Calculated properties

Compound, Symmetry, System, experimental value, Theory, Remark, Result
intermetallic FeIr₄Zn (101), P4/mmm, 10.5 Å slab, -, HSE, not the ground state, calculated band gap 0.00 eV
intermetallic HfNb₂Mo₈ (110), C2/m, 9.3 Å slab, -, HSEsol, -, work function 3.73 eV
CaClO, C2/m, "2D sheet, 3 ML", -, HISS, -, calculated smallest direct gap 6.497 eV; hole mass (harmonic mean over directions) 1.612 m_e
intermetallic Sr₄Mg₅La (110), P4/mmm, 11.5 Å slab, -, r²SCAN, -, density of states within about 0.2 eV of the Fermi level 1.050 states/eV per atom
intermetallic Au₃CuIn (001), Pmmn, 15.6 Å slab, -, r²SCAN, -, calculated band gap 0.00 eV
kesterite copper zinc germanium sulfide, -, "Ga substitutional on Cu (site 1 of 2), sublattice concentration 1/8", "undoped Cu2ZnGeS4 (I-4): band gap = 2.07 eV (300 K, optical transmission)", HSE, -, calculated widest gap near the Fermi level 1.196 eV; calculated gap between filled and empty levels 0.000 eV
CsCo2P2, I4/mmm, "(101) surface, 14.1 Å film", -, optPBE-vdW, doubtful: it includes the strain energy of another functional's geometry, surface energy 1.00 J/m²
zirconium tantalum nitride (Zr₄TaN₄), I4/m, "neutral Ta-on-Zr antisite, calculated in a cell of 36 atoms", -, r²SCAN+SOC, -, density of states within about 0.4 eV of the Fermi level 0.298 states/eV per atom